Within rVV10, orthorhombic Mo2TiVTe8 [#25] is found to have a volume of 26.8 Å³ per atom.
trigonal GaSnAgF6 [#149] (under 15 GPa) was studied in GGA-PBEsol, where its volume equals 12.4 Å³ per atom.
Within GGA-PBEsol, Cd5SSe3Te [Imm2] is found to have a volume of 28.5 Å³ per atom.
Within GGA-PBEsol, hexagonal Cu3Ni2Zn [#191] is found to have a volume of 12.4 Å³ per atom.
cubic AuBa2P [#225] was studied in GGA-PBEsol, where its volume equals 29.2 Å³ per atom.
Pb2Sb2O7 [Imma] was studied in HSE06 hybrid DFT, where its volume equals 13.9 Å³ per atom. As measured, Pb2Sb2O7 (Fd-3m) has a volume of 12.78 Å³/atom (diffraction).
NiRhAl2 [P3m1] was studied in r2SCAN meta-GGA, where its volume equals 13.5 Å³ per atom.
Within r2SCAN meta-GGA, tetragonal Pb3BaO4 [#107] (remark: doubtful: it relaxed to a cell whose proportions differ from the given one's by over 8%) is found to have a volume of 21.4 Å³ per atom.
trigonal Y3SbTe2 [#164] was studied in optB86b-vdW, where its volume equals 28.9 Å³ per atom.
Within WC, cubic AuPdHf2 [#225] is found to have a volume of 18.5 Å³ per atom.
rhombohedral Cd2Li2PSb [#160] was studied in AM05, where its volume equals 21.5 Å³ per atom.
Within MACE-MPA-0 (machine-learned potential), LiLa2FeO6 [R-3] (remark: not the ground state) is found to have a volume of 11.9 Å³ per atom.
In2AlP2As [Cm] (at 1 GPa) was studied in r2SCAN meta-GGA, where its volume equals 24.4 Å³ per atom.
Within MACE-MPA-0 (machine-learned potential), cubic Ag5Eu [#216] is found to have a volume of 21.3 Å³ per atom. In the lab, Ag5Eu (P6/mmm) shows a volume of 21.17 Å³/atom (diffraction).
Within PET-OMat-S (machine-learned potential), V2Mn3Al [Cmmm] (+1.6% uniaxial strain along [100]) is found to have a volume of 12.4 Å³ per atom.
BeTe [F-43m] was studied in GGA-PBEsol, where its volume equals 22.1 Å³ per atom.
tetragonal Na2KSbO4 [#121] was studied in DFT-LDA, where its volume equals 15.2 Å³ per atom.
β-beryllium monoxide (uniaxial strain ε = -2% along [110]) was studied in HSE06 hybrid DFT, where its volume equals 7.0 Å³ per atom. Experiment gives unstrained BeO (P42/mnm) a volume of 6.97 Å³/atom (diffraction).
Within optB86b-vdW, trigonal Zn3CdMg2S6 [#156] is found to have a volume of 21.6 Å³ per atom.
Within HSE06 hybrid DFT, rhombohedral ZnSiAs2 (zinc silicon diarsenide) [#160] is found to have a volume of 22.0 Å³ per atom.
tetragonal SrC2 [I4/mmm] (-3% biaxial strain in the (001) plane) was studied in MACE-MPA-0+D3(BJ) (machine-learned potential), where its volume equals 17.4 Å³ per atom. When unstrained SrC2 (I4/mmm) is measured, the volume is 19.09 Å³/atom (diffraction).
tetragonal Ga4V2Zn [#139] was studied in AM05, where its volume equals 15.1 Å³ per atom.
Within GGA-PBEsol, monoclinic CuScO2 (copper scandium oxide) [#12] is found to have a volume of 12.6 Å³ per atom. Experimentally, CuScO2 (P63/mmc) has a volume of 12.78 Å³/atom (200 K, diffraction).
LiNbO3-type zinc metatitanate was studied in r2SCAN meta-GGA, where its volume equals 10.3 Å³ per atom.